Simulation summary

r²SCAN predicts that BeCdSe₂ (Cm) has an atomic volume of 22 A^3/atom.
r²SCAN predicts that CaInLiS3 (C2/m) has a min. optical phonon freq. at Γ (imag. as negative) of 77.21 cm-1, a mean high-frequency relative permittivity of 5.901 and a direction-averaged n(0) of 2.429.
HSE06 gives IrAg2CuAl4 (P3m1) an elastic stiffness coefficient c33 of 177.8 GPa, an elastic stiffness coefficient c44 of 32.73 GPa, a Poisson's ratio (Hill) of 0.358, a v_L (polycrystal) of 4.763 km s⁻¹, a v_t (polycrystal) of 2.237 km s⁻¹ and a Debye characteristic temperature from elastic data of 298.7 K.
r²SCAN predicts that InGa3P2Sb2 (C2) has an atomic volume of 26 A^3/atom.
SCAN gives Ni4N (Pm-3m) (-1.2% biaxial strain in the (001) plane) (remark: doubtful: the cells may be in different spin or electronic states, so their differences needn't come from the stated change) a magnetic moment per atom of 0.4 μ_B/atom.
OFR2 predicts that ZrTiAu (Imma) (in the unit cell of ZrTiIr) has an electronic DOS in a window of about ±0.2 eV centered on the Fermi energy of 1.325 states/eV per atom.
r²SCAN predicts that GaAl₂BP₄ (R3m) (biaxial ε_∥ = +2.4%, (0001) plane) (remark: without LO-TO splitting) has a maximum zone-center phonon frequency (no LO-TO splitting) of 725 cm-1.
PET-OMAD-S (machine-learned potential) gives Li2O (Fm-3m) (+2.4% uniaxial strain along [110], other dimensions held) a strain energy of 2.271 meV per atom and a tension-positive uniaxial stress of 3.723 GPa.
vdW-DF-cx gives Mn₂FeSi (P4/mmm) (in the unit cell of Mn₂FeZn) an electronic DOS in a window of about ±0.2 eV centered on the Fermi energy of 1.064 states/eV per atom, an avg. Fermi velocity v_F of 2.451 10⁵ m/s, a spin polarisation near the Fermi level of -15.39 % and a max. atomic spin moment m_s of 2.075 μ_B.
PBEsol predicts that MgCuO₂ (Cmme) (uniaxially strained by +3% along [010]) has an electronic DOS in a window of about ±0.2 eV centered on the Fermi energy of 0.260 states/eV per atom, a strain energy of 5.114 meV per atom and a tension-positive uniaxial stress of 5.503 GPa.
AM05 gives InGa2Sb3 (Pmm2) (remark: doubtful: it includes the strain energy of another functional's geometry) a heat of formation of -0.1 eV/atom.
LDA gives MgHg3Te4 (P-43m) an atomic volume of 34 A^3/atom.
MS2 predicts that Pd₇Zn (Fm-3m) has an electronic DOS in a window of about ±0.2 eV centered on the Fermi energy of 1.415 states/eV per atom.
r2SCAN+rVV10 gives Sn₂PbGeSe₂Te₂ (Pm) (remark: doubtful: the cell and its end members may not have kept one structure) an enthalpy of mixing ΔH_mix from the P21/m end members SnGeSeTe and SnPbSeTe of 8.222 meV per atom.
N12-SX predicts that MoN₂F₄ (P-1) (under 2 GPa) has a theoretical energy band gap of 2.0 eV.
Measurements on NbSb2 (C2/m) find a volume of 22.25 Å³/atom (130 K, diffraction). r²SCAN predicts that NbSb₂ (Immm) has an atomic volume of 25 A^3/atom.
r2SCAN+SOC gives Ti₄PtAg (P4/mmm) an atomic volume of 17 A^3/atom.
r²SCAN predicts that Y₄Co₄InGa (C2/m) has a magnetic moment per atom of 0.4 μ_B/atom.
PBEsol gives AgMgInS₃ (Cm) an atomic volume of 23 A^3/atom.
PET-OMat-S (machine-learned potential) predicts that ZrNiB₄ (Cmmm) (remark: without LO-TO splitting) has a maximum zone-center phonon frequency (no LO-TO splitting) of 976 cm-1.
PBEsol gives ScCu₄In (F-43m) (uniaxially strained by +1.6% along [001]) a min. optical phonon freq. at Γ (imag. as negative) of 102.6 cm-1.
HISS+SOC predicts that LaSe2Cl2 (C2/m) has a theoretical energy band gap of 1.0 eV.
HSE06 gives SnTiGe2Te2 (P4mm) (+2.4% uniaxial strain along [001], other dimensions held) a min. optical phonon freq. at Γ (imag. as negative) of 23.68 cm-1.
MACE-MPA-0 (machine-learned potential) gives Cs₂Y₂S₃Te (P3m1) (biaxial ε_∥ = -1.5%, (0001) plane) an atomic volume of 31 A^3/atom.
OFR2 gives ZnAlAsTe (R3m) an atomic volume of 25 A^3/atom.
Measurements on Ni2GeO4 (Fd-3m) find an ordered moment of 2.2 μB (cubic, for Ni, 4.2 K). PBEsol0 gives Ni2GeO4 (Fd-3m) a max. atomic spin moment m_s of 1.724 μ_B.
HSE06 predicts that ZnHfN₂ (I-42d) (biaxial ε_∥ = +1.6%, (001) plane) has a theoretical lowest direct bandgap of 3.914 eV.
GAM gives Sr₂Pd₂Ag (C2/m) an electronic DOS in a window of about ±0.4 eV centered on the Fermi energy of 0.413 states/eV per atom.
PBEsol predicts that SrMgZnAl (F-43m) (under 1.5 GPa) has an electronic DOS in a window of about ±0.2 eV centered on the Fermi energy of 0.332 states/eV per atom and an avg. Fermi velocity v_F of 8.587 10⁵ m/s.
r²SCAN predicts that Hf2As2Se (P-3m1) has a heat of formation of -0.7 eV/atom.
PBEsol predicts that Ca₂BiSbO₆ (C2/m) (in the unit cell of Ca₂InSbO₆) has a min. optical phonon freq. at Γ (imag. as negative) of -83.00 cm-1.
r2SCAN+rVV10 gives CoNi₂Al (R-3m) (remark: doubtful: it includes the strain energy of another functional's geometry) a heat of formation of -0.1 eV/atom.